Crystal; Symmetry; Case; expt.; Functional; Remark; Result
Mo3Sn; P4/mmm; -; -; r2SCAN; -; lowest zone-center optical phonon frequency (negative if imaginary) -46.56 cm^-1
SrMg₂H₆; P3̄1m; -; -; PBEsol; -; ε(0) 23.0
Hg₃PbS₄; P4̄3m; -; -; PBEsol; -; ε(0) 18.1
BeInAlSe3S; P1; -; -; PBEsol; -; V/N 22.8 Å3/atom
Cu₂VTeS₃; Cm; +0.75% biaxial strain in the (001) plane; -; PBEsol+DMFT; -; "largest long-lived d-shell local moment in the paramagnetic state 0.066 μ_B; instantaneous d-shell moment (maximum over sites) 1.759 μ_B; quasiparticle mass enhancement 1.019"
AsSeCl; P3m1; +3% biaxial strain in the (0001) plane; -; PET-MAD-S 1.6+D3(BJ) (machine-learned potential); without LO-TO splitting; maximum zone-center phonon frequency (no LO-TO splitting) 262 cm^-1
TiIrAgCu; F4̄3m; -; -; r2SCAN; -; "density 11.72 g/cm^3; average nearest-neighbor distance 2.665 Å; lattice parameter a 6.155 Å; average nearest-neighbor distance at the 8-coordinate Ag site 2.665 Å"
manganese carbodiimide (MnCN₂); P6̄m2; -; -; r2SCAN; -; "m_h* (harmonic average over directions) 1.215 m₀; Hill shear modulus 31.37 GPa; E_Hill 85.54 GPa; elastic stiffness c11 136.7 GPa; elastic stiffness c12 54.33 GPa; elastic stiffness c13 75.76 GPa"
rhombohedral gadolinium oxyfluoride; -; -; -; r²SCAN0; -; V/N 13.7 Å3/atom
Mg3CdO4; Pmmm; -; -; vdW-DF2; -; V/N 11.1 Å3/atom
Zr₂NiAl; Pmm2; -; -; HISS; -; calculated band-gap energy 0.00 eV
skippenite (Bi2Se2Te); R-3m; +0.75% biaxial strain in the (0001) plane; unstrained Bi2Se2Te (rhombohedral tetradymite-type, R-3m): highest zone-centre phonon = 159 cm⁻¹ (300 K, polarised micro-Raman); r²SCAN+D3(BJ); without LO-TO splitting; maximum zone-center phonon frequency (no LO-TO splitting) 169 cm^-1
Hf₂Pd₃Ag; P4mm; -; -; PET-OMat-S (machine-learned potential); -; "elastic stiffness c44 59.34 GPa; Poisson's ratio from the Hill-averaged bulk and shear moduli 0.349; longitudinal wave velocity of the polycrystalline aggregate 4.080 km/s; transverse acoustic velocity v_T in polycrystalline form 1.963 km/s; Debye temperature Θ_D from the average sound velocity 253.0 K"
RbInSe; Cmcm; +1% uniaxial strain along [010]; -; MACE-MPA-0 (machine-learned potential); -; "elastic strain energy 0.320 meV per atom; uniaxial stress (+ tensile, − compressive) 0.288 GPa"
SrCa₄CdSe₆; C2/m; -1.2% biaxial strain in the (010) plane; -; r2SCAN; -; ε(0) 15.3
anatase-type zirconium dioxide; -; +1.2% biaxial strain in the (110) plane; -; PBEsol; -; "elastic strain energy 1.988 meV per atom; direction-averaged in-plane stress σ_ip (positive for tension) 2.010 GPa"